DFT results

r2SCAN meta-GGA predicts that palmierite-type K2PbMo2O8 (keeping the Tl2PbMo2O8 lattice) has a direction-averaged hole mass m_h (harmonic mean) of 1.223 mₑ. DFT (PBEsol) gives ScZr2NbC4 (space group Imma) an atomic volume of 12.1 Å3/atom. Measurements on unstrained RbAuSe (Cmcm) find a volume of 31.76 Å³/atom (diffraction). DFT (PBEsol) gives RbAuSe (space group Cmcm) (ε_biax = -1% in the (001) plane) an atomic volume of 31.6 Å3/atom. DD-r2SCANH gives C4H12Si (space group Pnma) a computed VBM–CBM gap of 9.56 eV. EV93 gives C18H16N2O4 (space group P-1) (at 4.5 GPa) a direction-averaged hole mass m_h (harmonic mean) of 4.608 mₑ. HSE06 hybrid DFT gives Cs2Eu2AsSb (space group P4mm) a computed VBM–CBM gap of 1.55 eV. MACE-MPA-0 (machine-learned potential) gives 8H-ZnS (space group P63mc) (ε_biax = +1.2% in the (11-20) plane) an elastic strain energy of 2.244 meV atom⁻¹ and a ⟨σ_∥⟩ (tension positive) of 1.484 GPa. vdW-DF3-opt2 predicts that Au2NbSe (space group R-3m) has a density of states N(E) averaged over approximately E_F ± 0.2 eV of 0.676 states/eV per atom and an average electron speed at the Fermi level of 3.779 10⁵ m/s. DFT (PBEsol) predicts that Hf2CrZn (space group P4/mmm) (remark: without LO-TO splitting) has a highest Γ-point phonon frequency of 218 cm-1. SOGGA11 gives Li3Y3Pd2PtSi3 (space group Cm) (Cm site ordering) an electron effective mass m* of 0.50 mₑ. SevenNet-0 (machine-learned potential) predicts that Pd2Rh2Cu (space group Cmcm) (remark: without LO-TO splitting) has a highest Γ-point phonon frequency of 213 cm-1. rSCAN predicts that Ga5AlP4Sb2 (space group P3m1) (remark: doubtful: it includes the strain energy of another functional's geometry) has an E_f of -0.38 eV/atom. r2SCAN meta-GGA predicts that FeAu (space group R-3m) ((10-11)-layered antiferromagnetic order) has a magnetic moment of 0.00 μB per atom. HSE06+D3(BJ) predicts that HfTaNb2S8 (space group C2/m) (ε_biax = +1% in the (100) plane) has a computed VBM–CBM gap of 0.00 eV. B3PW91 gives C4Cl4S3 (space group P-1) (at 2 GPa) a computed smallest direct gap of 3.483 eV. DFT (PBEsol) gives NbWRuCo5 (space group Pmm2) (remark: doubtful: the average over energy may be far from the value at the Fermi level itself, and can even change the other way) a density of states N(E) averaged over approximately E_F ± 0.2 eV of 0.904 states/eV per atom.